CdZnTe2 [R3m], +2% biaxial strain in the (0001) plane by PBEsol -> theoretical band-gap energy 0.5 eV
AlB3N4 [Pmm2] by HSE06@PBE -> theoretical band-gap energy 3.9 eV
FeCoB2 [I-4m2] by revPBE -> theoretical band-gap energy 0.0 eV
ordered Zr0.8Hf0.2O2 [Immm] by HSE06 -> theoretical band-gap energy 5.0 eV
KPS3 [C2/m] by HSE06 -> theoretical band-gap energy 2.9 eV
Al2B4N5P [P3m1] by LDA -> theoretical band-gap energy 0.6 eV
Ga2AlSb3 [Imm2], ε = -3% along [100], all other strain components zero by HSE06@PBE (remark: doubtful: the k-mesh, or the interpolation on it, may be too coarse) -> theoretical band-gap energy 1.1 eV
FeCoPtNi [Pmmm], -2% uniaxial strain along [010] by PBEsol -> theoretical band-gap energy 0.0 eV
CaRh2O4 [Fd-3m] by optB88-vdW -> theoretical band-gap energy 1.2 eV
Li2Ga [P63/mmc], keeping the Ti2Ga lattice by revPBE -> theoretical band-gap energy 0.0 eV
InAlPAs [Pmm2], (001)-plane biaxial strain: +1.5% by HSE06@PBE -> theoretical band-gap energy 1.8 eV
AlB7N8 [P-6m2], 3 GPa by HSE06@PBE -> theoretical band-gap energy 3.7 eV
cubic perovskite SrMnO3, 4.5 GPa by PBEsol -> theoretical band-gap energy 0.0 eV [observed: SrMnO3 (4H hexagonal perovskite, P63/mmc): band gap 2.5 eV (film, UV-Vis transmission)]
HfSiZr2O8 [I-42m] by HSE03 -> theoretical band-gap energy 5.5 eV
In6GaSb [P-6m2] by r2SCAN+SOC -> theoretical band-gap energy 0.0 eV
Cu5AgSn2 [Pmm2] by r²SCAN -> theoretical band-gap energy 0.0 eV
Ge3C5 [Cm], 1.5 GPa by GFN1-xTB (tight binding) -> theoretical band-gap energy 0.0 eV
ordered Ge0.25Si0.75O2 [Immm] by LDA -> theoretical band-gap energy 3.7 eV
GeSb2SeTe3, nanosheet, biaxially strained in plane by +4% by PBEsol -> theoretical band-gap energy 0.3 eV
In2Ga3Al3N8 [Pm], ε_biax = +1% in the (100) plane, all other strains zero by PBE0@PBE -> theoretical band-gap energy 3.2 eV
Ba6AgIn [P-6m2], 0.5 GPa by RPBE -> theoretical band-gap energy 0.0 eV
ZrGeO4 [P-4m2] by GW (G0W0 from PBE) -> theoretical band-gap energy 2.3 eV
Cu2SnS3 [Cc], under uniaxial strain of -3.6% in the [010] direction by LDA -> theoretical band-gap energy 0.0 eV
elpasolite (K2NaAlF6), ε_biax = +3% in the (110) plane, all other strains zero by revPBE+D3(BJ) -> theoretical band-gap energy 6.8 eV
LiF by HSE06@PBE -> theoretical band-gap energy 11.0 eV [observed: band gap 14.0 eV (approximate value)]
MnCoNiGe [F-43m] by PBE -> theoretical band-gap energy 0.0 eV
In2GeSiO7 [Cm], (100)-plane biaxial strain: -0.75% by r²SCAN -> theoretical band-gap energy 3.2 eV
SnBi2Te4, sheet by HSE06 -> theoretical band-gap energy 1.1 eV
chalcopyrite BeSnAs2 [I-42d], +1% uniaxial strain along [110] by PBE0@PBE -> theoretical band-gap energy 1.8 eV
NbMo5IrPt [Pmm2] by vdW-DF-cx -> theoretical band-gap energy 0.0 eV
Ti2SSeTe2 [P3m1], keeping the Hf2SSeTe2 lattice by PBE -> theoretical band-gap energy 0.0 eV
ordered Sn0.75Si0.25C [P-43m], (001)-plane biaxial strain: +1.2% by GLLB-SC -> theoretical band-gap energy 2.2 eV